Simulation summary

[GGA-PBEsol] Ga4InAs3Sb2 (R3m, rhombohedral): heat of formation = -0.18 eV per atom
[r2SCAN+SOC] AlAu2Zn (P4/mmm, tetragonal): volume = 15.7 Å³/atom
[r2SCAN meta-GGA] CdAgCuSiTe4 (I-4, tetragonal): calculated E_g^dir = 0.622 eV
[HSE12s] Al4YLi (P-3m1, trigonal): calculated electronic band gap = 0.00 eV
[GGA-PBEsol] AlTiC2 (P4/mmm, tetragonal): density of electronic states g(E) within roughly 0.2 eV on either side of the Fermi level = 0.518 states/eV per atom, average v_F = 4.342 10⁵ m/s, polycrystalline shear modulus in the Voigt-Reuss-Hill approximation = 110.4 GPa, Hill Young's modulus E_H = 284.8 GPa, second-order elastic constant C11 = 392.4 GPa, second-order elastic constant C12 = 173.9 GPa
[rev-vdW-DF2] CuZnO2 (P4/mmm, tetragonal): calculated electronic band gap = 0.00 eV
[r2SCAN meta-GGA] delta-Al3Pd2: heat of formation = -0.81 eV per atom
[r2SCAN meta-GGA] MgBe5S4Te2 (P3m1, trigonal): heat of formation = -0.93 eV per atom
[GGA-PBEsol] CaPdCuGa (R3m) (remark: without LO-TO splitting): highest optical phonon frequency at Γ = 229 cm^-1
[GGA-PBEsol] Ti2Ni2GeSi (P4mm): lowest ω_opt(Γ) (< 0 if imaginary) = 143.4 cm^-1
[mBEEF] D03 AlCu3, +2% uniaxial strain parallel to [001]: volume = 12.0 Å³/atom
[r2SCAN meta-GGA] Ag2ZnPbTe4 (I-42m): lowest ω_opt(Γ) (< 0 if imaginary) = 32.39 cm^-1
[r2SCAN meta-GGA] Th2N2Se (P-3m1, trigonal): heat of formation = -2.21 eV per atom
[r2SCAN meta-GGA] B2 nickel monoaluminide (Pm-3m, cubic), [001], [110] shear strain component = +6.75%: mean distance to the closest neighbouring atom = 2.401 Å, d_min(Ni–first shell) = 2.401 Å, largest Ni–ligand distance in the first coordination shell = 2.558 Å
[HSE06+BSE] zircon-type LuVO4 (I41/amd) (remark: doubtful): lowest direct exciton binding energy = 1.289 eV, E_opt (first bright exciton) = 3.751 eV, BSE refractive index at 589 nm = 2.157
[vdW-DF2] Pt3Rh (I4/mmm, tetragonal): density of electronic states g(E) within roughly 0.2 eV on either side of the Fermi level = 2.243 states/eV per atom, average v_F = 2.866 10⁵ m/s
[DFT-LDA] wurtzite silicon carbide: ⟨ε_∞⟩ = 7.054, directionally averaged long-wavelength refractive index = 2.656, signed birefringence (n_ε − n_ω) = 0.067; vs lab value: electronic permittivity 6.84 (along c, long-wavelength limit of Cauchy fit to measured indices), refractive index 2.6686 (2H, at 500 nm); SiC (hexagonal (synthetic moissanite), P63mc): size of the birefringence 0.043 (single crystal, at 589 nm)
[BLYP] ZnNi2Sc3 (P4/mmm, tetragonal), (100)-plane biaxial strain: +2.4%, cell clamped out of plane: density of electronic states g(E) within roughly 0.2 eV on either side of the Fermi level = 0.769 states/eV per atom, energy relative to the unstrained structure = 12.60 meV atom⁻¹, mean in-plane stress (negative in compression) = 4.528 GPa
[vdW-DF3-opt1] BTaO4 (F-43m, cubic): volume = 18.4 Å³/atom; vs lab value: BTaO4 (I41/amd): volume 8.82 Å³/atom (diffraction)
[DFT-LDA] TaHfGe4 (C2/m, monoclinic): volume = 16.3 Å³/atom
[PET-MAD-S 1.6+D3(BJ) (machine-learned potential)] Al4Te3SeAt4 (P1, triclinic), at 2 GPa: volume = 32.1 Å³/atom
[GW (G₀W₀@r2SCAN)] indium sulfide (Pbcn, orthorhombic): calculated E_g^dir = 1.450 eV; vs lab value: In2S3 (β, tetragonal, spinel type, I41/amd): smallest direct gap 2.03 eV
[HSE06+D3(BJ)] Mo2SSe2Te (R3m), +1.2% biaxial strain in the (0001) plane: calculated E_g^dir = 0.872 eV
[r2SCAN meta-GGA] AlPt2ZrCa (I-4m2, tetragonal): density of electronic states g(E) within roughly 0.2 eV on either side of the Fermi level = 0.728 states/eV per atom, orientationally averaged unscreened plasma frequency = 3.669 eV, intraband plasma frequency ω_p (E ∥ ab) = 3.860 eV, c-axis Drude plasma frequency = 3.254 eV, bulk resistivity × MFP, directional mean = 15.06 10⁻¹⁶ Ω m², (ρλ)_ab = 13.46 10⁻¹⁶ Ω m²
[DFT-LDA] RbMgAsBr3Cl3 (P1): volume = 29.5 Å³/atom
[r2SCAN+D3(BJ)] Rb2SrCdCl6 (Fm-3m): heat of formation = -2.21 eV per atom
[GGA-PBEsol] NiHfSc (P4/nmm, tetragonal), in the YHfNi lattice: product of resistivity and electron mean free path along the c direction = 15.07 10⁻¹⁶ Ω m²
[PET-MAD-S 1.6 (machine-learned potential)] TaTiSi (I4/mmm): second-order elastic constant C44 = 78.21 GPa, ν_VRH = 0.277, aggregate compressional wave velocity V_P = 5.330 km/s, shear sound speed (polycrystalline) = 2.960 km/s, Debye temperature Θ_D from the average sound velocity = 393.4 K
[GGA-PBEsol] Mo2Si (I4/mcm, tetragonal), in the Ta2Si lattice: density of electronic states g(E) within roughly 0.2 eV on either side of the Fermi level = 0.862 states/eV per atom
[r2SCAN meta-GGA] Ba3PCl3 (Pm-3m, cubic): second-order elastic constant C44 = 11.64 GPa, ν_VRH = 0.260, aggregate compressional wave velocity V_P = 3.978 km/s, shear sound speed (polycrystalline) = 2.264 km/s, Debye temperature Θ_D from the average sound velocity = 224.2 K
[GGA-PBEsol] Zn3Ge (Pm-3m, cubic), in the Cu3Ge lattice: density of electronic states g(E) within roughly 0.2 eV on either side of the Fermi level = 0.255 states/eV per atom, average v_F = 14.49 10⁵ m/s, orientationally averaged unscreened plasma frequency = 11.23 eV, bulk resistivity × MFP, directional mean = 6.164 10⁻¹⁶ Ω m²
[TASK] SnTiO3 (P21/m): hole effective mass (harmonic mean over directions) = 1.163 m_0